ZrS (I4$_1$md)
functional: DFT-HSE06
calculated width of the largest electronic gap close to E$_F$: 0.353 eV
calculated HOMO-LUMO energy gap ΔE$_{HL}$: 0.353 eV
lab value: ZrS (NaCl type, Fm-3m): band gap = 0 eV (a metal, no gap)

Bi$_3$SbSTe$_5$ (Cm), neutral Te monovacancy (V$_{Te}$) (site 5 of 5), supercell size: 30 atoms
functional: HISS
calculated width of the largest electronic gap close to E$_F$: 0.638 eV
calculated HOMO-LUMO energy gap ΔE$_{HL}$: 0.638 eV

orthorhombic CuGeO$_3$ (Pmma)
functional: HSE06+D3(BJ)
remark: not the ground state
calculated width of the largest electronic gap close to E$_F$: 3.344 eV
calculated HOMO-LUMO energy gap ΔE$_{HL}$: 3.344 eV
largest atomic spin magnetic moment: 0.775 μ_B
lab value: band gap = 3.5 eV (orthorhombic chain germanate, optical absorption)

2H-SnS2 (P-3m1), Si substituting for Sn, 11.1% Si
functional: DFT-HSE06
calculated width of the largest electronic gap close to E$_F$: 2.228 eV
calculated HOMO-LUMO energy gap ΔE$_{HL}$: 2.228 eV
lab value: SnS2 (P-3m1): band gap = 2.1 eV (n-type)